We ran HSE06 on MgTa2O6 (C2/m) (remark: without LO-TO splitting) and found that its ω_max(Γ) is 889 cm⁻¹. We ran r2SCAN on LaNi2As2 (P-3m1) and found that its formation energy from the elements is -0.81 eV per atom. When FePbF6 (Fm-3m) is calculated with r2SCAN, the DOS within ~0.2 eV of E_F is 0.100 states/eV per atom, the degree of spin polarisation around E_F is -56.66 % and the largest local magnetic moment (spin contribution) is 3.966 μ_B. When GaAl3AsSb3 (R3m) is calculated with PET-OMAD-S (machine-learned potential), the lowest zone-center optical phonon frequency (negative if imaginary) is 38.44 cm⁻¹. We ran PBEsol on Ca2Au2CoNiP4 (C222) (remark: doubtful: the cell isn't fully relaxed) and found that its DOS within ~0.2 eV of E_F is 0.502 states/eV per atom and its largest local magnetic moment (spin contribution) is 0.000 μ_B. When antiferroelectric KCN (sheared by +2.25% between the [001] and [100] axes) is calculated with SCAN0, the computed lowest direct band-gap energy E_dir is 8.200 eV. We ran r2SCAN on Li2Zn2AsP (Cm) (+2.4% [100] uniaxial strain) and found that its computed lowest direct band-gap energy E_dir is 1.407 eV. When In4Sb2S3 (P-3m1) is calculated with r2SCAN+rVV10, the DOS within ~0.2 eV of E_F is 0.337 states/eV per atom. We ran r2SCAN on MgBeGe2As4 (I-4) (at the lattice parameters of MgBeGe2P4) and found that its average nearest-neighbor distance ⟨d_NN⟩ is 2.267 angstrom and its mean As-site bond distance (CN = 4) is 2.344 angstrom. When RaBaSe2 (R-3m) is calculated with PBEsol, the lowest zone-center optical phonon frequency (negative if imaginary) is 63.00 cm⁻¹, the average high-frequency dielectric constant is 5.412, the directionally averaged long-wavelength refractive index is 2.326 and the n_e − n_o is 0.003. We ran SevenNet-0 (machine-learned potential) on MgIn2SeS2Te (P1) and found that its lowest zone-center optical phonon frequency (negative if imaginary) is 61.87 cm⁻¹. When CdY2SiO6 (R-3) is calculated with PBEsol (remark: doubtful), the orientationally averaged effective hole mass (harmonic average) is 2.091 mₑ. When Na4AuBr3 (Cmmm) is calculated with HSE06, the formation energy from the elements is -1.32 eV per atom. When BaIn2O4 (Fd-3m) is calculated with mTASK, the conduction-band effective mass is 0.39 mₑ. We ran vdW-DF3-opt1 on C3ClN (P21/m) and found that its lowest zone-center optical phonon frequency (negative if imaginary) is 52.00 cm⁻¹. When Sc2GeS (R-3m) is calculated with LDA, the atomic volume is 18.0 Å³ per atom. When CuHg2InSe4 (I-4) is calculated with HSE06, the formation energy from the elements is -0.45 eV per atom. We ran LDA on V2Pb (I4/mmm) (at the lattice parameters of Ta2Pb) and found that its lowest zone-center optical phonon frequency (negative if imaginary) is 96.73 cm⁻¹. We ran HSE06+BSE on BaSiF6 (R-3m) and found that its electron–hole binding energy of the lowest direct excitonic state is 1.637 eV and its BSE refractive index at 589 nm is 1.517. We ran AM05 on TaVNi6 (Cmmm) (remark: doubtful: it includes the strain energy of another functional's geometry) and found that its formation energy from the elements is -0.31 eV per atom. When Pb2STe (R-3m) is calculated with HSE06, the atomic volume is 30.3 Å³ per atom. We ran HSE06+D3 on LuHBrI (P63mc) (remark: without LO-TO splitting) and found that its ω_max(Γ) is 1050 cm⁻¹. We ran MS2 on BeZnGe2Bi4 (I-4) and found that its computed E_gap is 0.00 eV. We ran r2SCAN on rock salt ZrN (-0.8% (110) biaxial strain) and found that its bulk resistivity at room temperature is 13.8 micro-ohm cm. Experimentally, unstrained ZrN (cubic (A1), Fm-3m) has a resistivity of 13.6 μΩ cm. When SrPt6B2 (P6/mmm) is calculated with r2SCAN, the mass per unit volume is 14.09 g cm⁻³, the average nearest-neighbor distance ⟨d_NN⟩ is 2.250 angstrom, the lattice parameter a is 5.631 angstrom, the c is 5.491 angstrom and the mean Sr-site bond distance (CN = 12) is 3.123 angstrom. When K4BeP2 (R-3m) is calculated with LDA, the atomic volume is 29.5 Å³ per atom. In experiments on K4BeP2 (R-3m), the volume is 32.36 Å³/atom (diffraction). We ran HSE06 on MnPt5 (P4/mmm) (remark: not the ground state) and found that its formation energy from the elements is -0.30 eV per atom. We ran PBEsol on LaCuSnS3 (P21/m) (+1% (001) biaxial strain) and found that its E_strained − E_unstrained is 0.815 meV per atom and its direction-averaged in-plane stress σ_ip (positive for tension) is 0.563 GPa. We ran MACE-MPA-0 (machine-learned potential) on Sb3AlN3P (P3m1) and found that its atomic volume is 21.7 Å³ per atom. When AcSCl (F-43m) (+0.5% biaxial strain in the (111) plane) is calculated with PBEsol, the atomic volume is 28.2 Å³ per atom. We ran HSE06 on Cs4BeAs2 (R-3m) and found that its atomic volume is 43.7 Å³ per atom. When TiSnPtS6 (R3) is calculated with r2SCAN+D3(BJ), the lowest zone-center optical phonon frequency (negative if imaginary) is -32.14 cm⁻¹.